DFT results

Compound	Space group	System	Method	Remark	Result	observed
Ti2TaGe	#123	-	GGA-PBEsol	-	lowest optical-branch frequency at the BZ center (negative for an imaginary mode) 149.5 cm^-1	-
KCu4S3	#123	-	r²SCAN	-	a-axis length 3.853 Å; lattice parameter c 9.314 Å	a = 3.899 Å
Sr2Au4ZnGe3	#115	neutral germanium self-interstitial, 30-atom supercell, referenced to the pure elements	GGA-PBEsol	-	formation enthalpy 1.97 eV	-
VNbO4	#60	(010) surface, 5.7 Å thin film	r²SCAN	-	net magnetization 0.33 Bohr magnetons per atom	-
TaW4Mo	#11	zirconium-for-tantalum substitution, 1 in every 4 substituted	r2SCAN+SOC	-	density of electronic states g(E) within roughly 0.4 eV on either side of the Fermi level 0.397 states/eV per atom	-
La3CdAlS7	#173	neutral antisite cadmium on the lanthanum sublattice, 24-atom supercell, referenced to the pure elements	AM05	doubtful: it includes the strain energy of another functional's geometry	formation enthalpy 6.20 eV	-
K2Pb2O3	#199	tin-for-lead substitution, 1 in every 8 substituted	SCAN	-	calculated largest energy gap near the Fermi level 1.677 eV; calculated E_LUMO − E_HOMO 1.677 eV	-
CoCrO4	#15	vanadium-for-chromium substitution, 1 in every 6 substituted	GGA-PBEsol	doubtful: the cell isn't fully relaxed	density of electronic states g(E) within roughly 0.4 eV on either side of the Fermi level 0.478 states/eV per atom; spin polarization near the Fermi level 17.99 %; total spin moment per cell 2.58 μ_B; max. atomic spin moment ms 0.438 μ_B	-